{"formula": "CoRu3", "sg": "P63/mmc", "xc": "r2SCAN meta-GGA", "formation energy from the elements [eV/atom]": 0.1}
{"formula": "Ag2CuSr3", "sg": "Pnma, No. 62", "xc": "r²SCAN+rVV10", "formation energy from the elements [eV/atom]": -0.2}
{"formula": "Sc5BiTe4", "sg": "Immm, No. 71", "xc": "r2SCAN meta-GGA", "formation energy from the elements [eV/atom]": -1.2}
{"formula": "Ti2S3", "sg": "C2/m, No. 12", "xc": "r2SCAN meta-GGA", "formation energy from the elements [eV/atom]": -1.6}
{"formula": "V2BaO6", "sg": "C222, No. 21", "xc": "r2SCAN meta-GGA", "formation energy from the elements [eV/atom]": -2.9, "experimental value": "formation enthalpy -2280 kJ/mol (298 K, thermochemical tables)"}
{"formula": "FeCu4Se4", "sg": "I-42m, No. 121", "xc": "r2SCAN meta-GGA", "formation energy from the elements [eV/atom]": -0.3}
{"formula": "PbBaO2", "sg": "C2/c, No. 15", "xc": "vdW-DF-cx", "formation energy from the elements [eV/atom]": -2.0}
{"formula": "Ga3CuAs2Te2", "sg": "C2, No. 5", "xc": "r²SCAN+rVV10", "formation energy from the elements [eV/atom]": -0.3}